Bi on the As site in lithium strontium arsenide Li<sub>4</sub>SrAs<sub>2</sub> in R-3m (on 1 of 14 sublattice sites) was studied in PET-OMat-S+D3(BJ) (machine-learned potential), where its substitution energy equals 1.05 eV.
Within GGA-PBEsol, WZ indium(III) arsenide is found to have a calculated E<sub>g</sub> of 0.00 eV. Experiment gives InAs (wurtzite, P63mc) a band gap of 0.48 eV (nanostructure, 10 K, polarized photocurrent spectroscopy).
The (11-20) surface of Hf6CN2 in P-31m (8.3 Å film) was studied in r²SCAN (remark: doubtful), where its electronic DOS in a window of about ±0.2 eV centered on the Fermi energy equals 0.909 states/eV per atom.
A (11-20)-oriented surface of calcium mercury bromide CaHgBr<sub>2</sub> in R-3m (film 10.4 angstroms in thickness) was studied in PET-OMat-S (machine-learned potential), where its surface energy per unit area equals 0.17 J m-2.
A (11-20) film of PtAu3 (about 7 Å thick ({110} on the underlying cubic axes)) was studied in HSE (remark: doubtful), where its electronic DOS in a window of about ±0.2 eV centered on the Fermi energy equals 0.328 states/eV per atom.
Within SCAN+rVV10, a (001)-oriented surface of scandium nitride Sc<sub>2</sub>N in I4<sub>1</sub>/amd (film 4.7 angstroms in thickness) is found to have an electronic DOS in a window of about ±0.2 eV centered on the Fermi energy of 0.856 states/eV per atom.
Y3Zn4Al7 in P-1 was studied in r²SCAN, where its electronic DOS in a window of about ±0.4 eV centered on the Fermi energy equals 0.338 states/eV per atom.
Within r2SCAN+rVV10, a two-dimensional crystal of Bi<sub>2</sub>OS<sub>2</sub> in C2/m (2-layer) is found to have a calculated E<sub>g</sub> of 1.97 eV. When bulk Bi2OS2 (tetragonal layered, CeOBiS2 type, P4/nmm) is measured, the band gap is 0.99 eV (powder, diffuse reflectance).
Within mBEEF, a (11-20)-oriented surface of lanthanum iron silicide LaFe<sub>2</sub>Si in R3m (film 3.9 angstroms in thickness) is found to have an electronic DOS in a window of about ±0.2 eV centered on the Fermi energy of 0.837 states/eV per atom, a spin polarization near E<sub>F</sub> of -30.85 % and a largest on-site spin moment of 2.578 Bohr magnetons.
the Ni-Cu-Al compound NiCu<sub>3</sub>Al<sub>2</sub> in C2/m was studied in GGA-PBEsol, where its volume per atom equals 12.4 Å³/atom.
the cesium potassium indium fluoride CsKIn<sub>2</sub>F<sub>6</sub> in R3 was studied in GGA-PBEsol, where its hole effective mass m<sub>h</sub>* harmonically averaged over directions equals 1.621 m_0, its G<sub>VRH</sub> equals 9.97 GPa, its Hill Young's modulus E<sub>H</sub> equals 27.29 GPa, its largest normal-mode wavenumber at the simulation cell's Brillouin-zone center equals 449.4 cm^-1, its enthalpy of mixing ΔH<sub>mix</sub> from the R-3 end members KInF<sub>3</sub> and CsInF<sub>3</sub> equals 7.525 meV per atom and its Poisson's ratio (Hill) equals 0.368.
Within GGA-PBEsol, the Y-Rh-Al-Sn compound Y<sub>3</sub>RhAl<sub>3</sub>Sn<sub>2</sub> in P-62m is found to have an E<sub>f</sub> of -0.81 eV atom⁻¹.
Within r²SCAN, Mn3Fe2Co6Ge in Imm2 is found to have an average distance from Fe to its 8 nearest neighbors of 2.453 Å.
Within rev-vdW-DF2, a (110)-oriented surface of Mg-Zn compound Mg<sub>5</sub>Zn in P4/mmm (film 4.5 angstroms in thickness) is found to have an electronic DOS in a window of about ±0.2 eV centered on the Fermi energy of 0.622 states/eV per atom.
MgHfZrZn in P4mm was studied in PET-OMat-S (machine-learned potential), where its E<sub>f</sub> equals -0.10 eV atom⁻¹.
Ni substituting for Cr in TaNb2CrN2 in P4/nmm (1 in 8) was studied in r²SCAN, where its unit-cell edge length a equals 3.078 Å, its unit-cell parameter c equals 15.42 Å, its avg. dopant–NN distance equals 1.940 Å and its relative change in mean atomic volume equals 0.013 %.
Within PET-OMAD-S (machine-learned potential), neutral antisite Cd on the Zn sublattice in cadmium mercury zinc sulfide Cd<sub>2</sub>Hg<sub>3</sub>ZnS<sub>6</sub> in P3m1 (relative to the pure elements, supercell of 48 atoms) is found to have a formation energy of 0.11 eV.
Within GGA-PBEsol, a (11-20)-oriented surface of vanadium tantalum niobium carbide VTa<sub>2</sub>NbC<sub>4</sub> in R-3m (film 4.6 angstroms in thickness) is found to have a surface energy per unit area of 3.63 J m-2.
Within TM, a (100) thin film of tantalum tungsten boride Ta<sub>2</sub>WB<sub>2</sub> (thickness ≈ 12 Å, indices referred to the ordered cell) is found to have an electronic DOS in a window of about ±0.2 eV centered on the Fermi energy of 0.455 states/eV per atom.
Ag<sub>2</sub>B<sub>2</sub>SSe<sub>3</sub> in C2 was studied in GGA-PBEsol, where its wavenumber of the lowest-lying optical phonon at the Brillouin zone centre (negative if imaginary) equals 34.98 cm^-1, its ε<sub>∞</sub> (isotropic average) equals 9.208 and its long-wavelength index of refraction (isotropic average) equals 3.034.
Within SOGGA, Cu<sub>4</sub>Al<sub>2</sub>InGaO<sub>8</sub> in C2/m is found to have an electron effective mass m* of 0.56 m_0.
the Ca-La-Zr compound CaLa<sub>13</sub>Zr<sub>2</sub> in Amm2 (closely spaced dopants) was studied in r²SCAN, where its shortest Ca–Ca distance equals 3.609 Å.
dinickel germanide in P6<sub>3</sub>/mmc was studied in r²SCAN, where its electronic DOS in a window of about ±0.4 eV centered on the Fermi energy equals 0.556 states/eV per atom.
Within GGA-PBEsol, Ag<sub>2</sub>FeSnSe<sub>2</sub>S<sub>2</sub> in Pc (remark: not the ground state) is found to have a volume per atom of 23.5 Å³/atom.
Within MACE-MPA-0+D3(BJ) (machine-learned potential), Cu substituting for Se (site 1 of 3) in HfSe3 in P21/m (1 in 24) is found to have a substitution energy of 1.33 eV.
Within GGA-PBEsol, Co substituting for Ni in Heusler LiNi2Ge in Fm-3m (1 in 16) is found to have an electronic DOS in a window of about ±0.4 eV centered on the Fermi energy of 0.585 states/eV per atom.
Within GGA-PBEsol, Pb on the Nb site in niobium diboride in P-3m1 (on 1 of 18 sublattice sites) is found to have a substitution energy of 8.32 eV.
tetrataenite (FeNi) was studied in DFT-LDA, where its electronic DOS in a window of about ±0.4 eV centered on the Fermi energy equals 0.986 states/eV per atom, its spin polarization near E<sub>F</sub> equals -2.61 % and its largest on-site spin moment equals 2.321 Bohr magnetons. In the lab, Fe0.5Ni0.5 (alloy, Fm-3m) shows an ordered moment of 2.54 μB (single crystal, for Fe, 300 K, disordered, neutron scattering).
Within HSE12s, Sn on the Bi site (site 2 of 2) in copper bismuth telluride CuBi<sub>4</sub>Te<sub>7</sub> in P-3m1 (on 1 of 12 sublattice sites) is found to have an electronic DOS in a window of about ±0.4 eV centered on the Fermi energy of 0.416 states/eV per atom.
La<sub>2</sub>Sc<sub>2</sub>HfZrPt<sub>4</sub> in C222 was studied in vdW-DF-cx, where its E<sub>f</sub> equals -0.95 eV atom⁻¹.
Within r2SCAN+D3(BJ)-ATM, titanium(II) sulfide (110) in I4<sub>1</sub>md (film 11.3 angstroms in thickness) is found to have a valence band maximum below the vacuum level of 3.23 eV.
A (110)-oriented surface of cesium sodium scandium hydride Cs<sub>2</sub>NaScH<sub>6</sub> in Fm-3m (film 12.5 angstroms in thickness) was studied in N12-SX, where its conduction band minimum below the vacuum level equals 1.46 eV.